We ran DD-r2SCANH with spin-orbit coupling on wurtzite-derived Zn3WN4 and found that its calculated band-gap energy is 4.16 eV. Measurements on it find a band gap of 4.0 eV (powder, diffuse reflectance).